Compound; Space group; System; Theory; Result; measured
ordered K1.5Na0.5Se; No. 115; -; SevenNet-l3i5+D3(BJ) (machine-learned potential); "polycrystalline shear modulus in the Voigt-Reuss-Hill approximation 6.48 GPa; polycrystalline Young's modulus (Hill) 17.52 GPa; highest Γ-point phonon frequency of the simulation cell 161.2 1/cm; alloy formation enthalpy from the Fm-3m parent compounds K2Se and Na2Se 32.44 meV/atom"; -
ordered NaBr0.5Cl0.5; No. 123; -; PBE; "mass per unit volume 2.656 g cm⁻³; mean NN distance 2.930 Å; Cl–neighbour distance averaged over the 6 closest atoms 2.933 Å; Br–neighbour distance averaged over the 6 closest atoms 2.933 Å"; -
potassium chloropalladite; No. 123; -; HSE06; calculated electronic band gap 3.23 eV; optical gap 1.83 eV (single crystal, 8 K, optical absorption)
Pb3Sn2SSe4(11-20) slab; No. 160; 6.4 Å film; r²SCAN; calculated Eg (direct) 0.765 eV; -